Benchmark for Eu2GeSe4 (P21)

Density
- calculated, r²SCAN: 5.87 g/cm³
- calculated, r²SCAN+rVV10: 6.03 g/cm³
- measured: 5.86 g/cm³ (α, monoclinic, powder, 296 K, calculated from X-ray cell)

Volume
- calculated, r²SCAN: 28 Å³/atom
- calculated, PBE+U: 29.38 Å³/atom
- calculated, r²SCAN+rVV10: 27.22 Å³/atom
- measured: 28.02 Å³/atom (diffraction)